Computed values

CrTiSe2 (P-31m) by BLYP (remark: doubtful: it includes the strain energy of another functional's geometry) -> formation energy -0.6 eV per atom
LaYPtCu (Amm2), on the lattice of LaYPtPd by DFT-PBEsol -> mean density of states in a window of roughly ±0.2 eV centred on EF 0.780 states/eV per atom, Fermi-surface average of vF 3.885 10⁵ m/s, isotropically averaged Drude plasma energy 4.069 eV, ρ0λ averaged over transport directions 13.30 10⁻¹⁶ Ω m²
Pb7STe6 (R-3m) by revPBE0+SOC -> calculated smallest direct gap 0.761 eV
Hg3CdSSeTe2 (Amm2) by DFT-PBEsol -> bulk modulus B0 47 GPa
Ta2HfC3 (P-3m1) by MACE-MPA-0 (machine-learned potential) -> G_VRH 80.41 GPa, Young's modulus E in the Hill approximation 220.2 GPa, Hill-averaged Poisson ratio 0.369
Ca4BaO5 (C2/m) by PBE0-1/3 -> calculated smallest direct gap 6.305 eV
Zr2S (P63/mmc), -0.75% uniaxial strain along [0001] by OFR2 -> calculated bandgap 0.0 eV
CeRbS2 (R-3m) by BEEF-vdW -> lowest zone-center optical phonon frequency (negative if imaginary) 65.91 cm-1
Rb5TlC2O6F2 (Pm) by DFT-HSE06 -> formation energy -1.9 eV per atom
Bi3S3O2 (I4/mmm), +1.5% uniaxial strain along [100] by PET-OMAD-S+D3(BJ) (machine-learned potential) -> lowest zone-center optical phonon frequency (negative if imaginary) 10.30 cm-1
MnCo2Al (Fm-3m) by DFT-r2SCAN -> unit-cell parameter a 5.661 Å, ρ 7.313 g cm⁻³, mean nearest-neighbour distance 2.451 Å; vs measured: a = 5.756 Å
MgO2 (Pa-3) by M11 -> calculated bandgap 12.2 eV; vs measured: MgO2 (Pa-3): optical gap 4.41 eV (nanostructure, UV-Vis absorption)
Cd2Mg2TeS3 (Cm) by DFT-PBEsol -> calculated bandgap 1.0 eV
Ga8P3As4Sb (Pm) by PET-OMat-S+D3(BJ) (machine-learned potential) -> bulk modulus B0 67 GPa
chalcopyrite InAgS2, under uniaxial strain of +2% in the [100] direction, other dimensions fixed by DFT-HSE06 -> calculated bandgap 1.5 eV; vs measured: unstrained InAgS2 (chalcopyrite, I-42d): band gap 1.87 eV (300 K)
PtVGe (P21/m), (100)-plane biaxial strain: +1.5% by DFT-PBEsol -> lowest zone-center optical phonon frequency (negative if imaginary) 93.14 cm-1
TiIr2In (P4/mmm), on the lattice of ScIr2In by HISS+SOC -> mean density of states in a window of roughly ±0.2 eV centred on EF 0.309 states/eV per atom, Fermi-surface average of vF 5.959 10⁵ m/s
Ga2NbSn3N2 (P3m1) by HISS -> calculated bandgap 0.0 eV
ScAlGa (Cmcm) by r²SCAN-L -> calculated bandgap 0.0 eV
NbSr2O4 (I4/mmm), [110] axis strained uniaxially by +2% by DFT-HSE06 -> average volume per atom 15 Å3/atom
HfRb2Cl6 (R-3) by DFT-r2SCAN -> unit-cell parameter a 7.207 Å, c-axis lattice parameter 17.65 Å, ρ 3.528 g cm⁻³, mean nearest-neighbour distance 2.703 Å, average distance between Rb and its 12 nearest neighbours 3.604 Å
HfBaAs2O8 (P-3) by DFT-r2SCAN -> me* 0.49 m0
Pb5SnPt6 (R32) by DFT-r2SCAN -> mean density of states in a window of roughly ±0.4 eV centred on EF 0.424 states/eV per atom, max. Γ phonon freq. (computed cell) 166.7 cm-1, mixing energy relative to PtSn and PtPb in the P63/mmc structure 0.654 meV per atom
LuScNb2O8 (I-4m2) by DFT-HSE06 -> formation energy -3.1 eV per atom
AgB (P-3m1), with the lattice vectors of PtB by DFT-r2SCAN -> mean density of states in a window of roughly ±0.2 eV centred on EF 0.356 states/eV per atom, Fermi-surface average of vF 7.282 10⁵ m/s, isotropically averaged Drude plasma energy 7.345 eV, ωp (basal plane) 7.391 eV, ωp ∥ c 7.252 eV, ρ0λ averaged over transport directions 8.146 10⁻¹⁶ Ω m²
Bi2AlIn (Pmmn) by DFT-r2SCAN -> average volume per atom 28 Å3/atom
Mn2RhB2 (Cmmm) by r²SCAN+rVV10 -> calculated bandgap 0.0 eV
Al5In2P7 (R3m) by GAM -> hole effective mass (harmonic mean over directions) 0.478 m0
YRb3Cl6 (R-3) by DFT-HSE06 -> me* 0.48 m0
Li3YSc2S3Te3 (P31m), +0.8% biaxial strain in the (10-10) plane by PET-OMAD-S (machine-learned potential) -> energy relative to the unstrained structure 0.702 meV per atom, average in-plane normal stress (+ tensile, − compressive) 0.615 GPa
PdSeO4 (C2/c), +3.6% uniaxial strain along [100], other dimensions held by SevenNet-l3i5 (machine-learned potential) -> energy relative to the unstrained structure 3.081 meV per atom, axial stress under uniaxial loading (tensile positive) 1.622 GPa
Al3Ga3Sb4As2 (P3m1) by DFT-PBEsol -> calculated smallest direct gap 0.268 eV